Computed values

* tetragonal YCu₂AlGa (I4mm, no. 107), at 10 GPa: SevenNet-l3i5 (machine-learned potential) atomic volume 15.8 Å³/atom
* orthorhombic Ba₂CuO₃ (Immm, no. 71), -0.8% biaxial strain in the (001) plane: PET-OMAD-S (machine-learned potential) atomic volume 16.5 Å³/atom
* tetragonal La₂ScInN (P4/mmm, no. 123): r²SCAN atomic volume 24.3 Å³/atom
* trigonal LaAgSeSO₈ (P3m1, no. 156): PBEsol atomic volume 15.6 Å³/atom
* Hf3Zr3GaBi2 (P-62m), +1.5% biaxial strain in the (11-20) plane: r²SCAN atomic volume 22.7 Å³/atom
* hexagonal CsPbCO₃H (P6̄m2, no. 187), at 1.5 GPa: LDA atomic volume 16.2 Å³/atom
* monoclinic C₂H₁₂B₂N₂ (P2₁/c, no. 14): LDA atomic volume 6.6 Å³/atom; vs experimental value: volume = 7.55 Å³/atom (100 K, diffraction)
* tetragonal Au₄SnSb (P4mm, no. 99): HSE06 atomic volume 20.8 Å³/atom